Within DFT-LDA, calcite-type GaBO3 (biaxially strained by +3% in the (10-10) plane) is found to have a calculated band gap of 3.61 eV.

A two-dimensional crystal of SnSr5O6 was studied in DFT (r2SCAN), where its calculated band gap equals 0.91 eV.

Within hybrid DFT (HSE06), Cs2PbGeI6 (P4/mmm) (at 3 GPa) is found to have a calculated band gap of 0.91 eV.

LuYAl2O6 (P4/mmm) was studied in HSE06@PBE, where its calculated band gap equals 4.76 eV.

Within PW91, Heusler SnVNi2 (Fm-3m) is found to have a calculated band gap of 0.00 eV.

NiCo3Si8 (Pmmm) (+3% uniaxial deformation along [001]) was studied in DFT (PBEsol), where its calculated band gap equals 0.00 eV.

Within DFT (PBE), Zn3MgCa2O6 (R3) is found to have a calculated band gap of 1.72 eV.

Within HSE06@PBE, Al3BN4 (P3m1) is found to have a calculated band gap of 5.91 eV.

Within rSCAN, CoPtNi2Si4 (Pm) (+2.4% biaxial strain in the (001) plane, other dimensions held) is found to have a calculated band gap of 0.00 eV.

Within HSE06@PBE, K2TaNbO6 (P4/mmm) is found to have a calculated band gap of 3.51 eV. Measurements on KTa0.5Nb0.5O3 (alloy) find a band gap of 3.6 eV.

Within r2SCAN+rVV10, Zr2Sr3O7 (I4/mmm) is found to have a calculated band gap of 3.79 eV.

MoWS2Se2 (P3m1) (under an applied pressure of 2 GPa) was studied in PBE0@PBE, where its calculated band gap equals 1.68 eV. In experiments on MoWS2Se2 (alloy, P63/mmc), the optical gap is 1.74 eV (nanostructure, UV-Vis absorbance).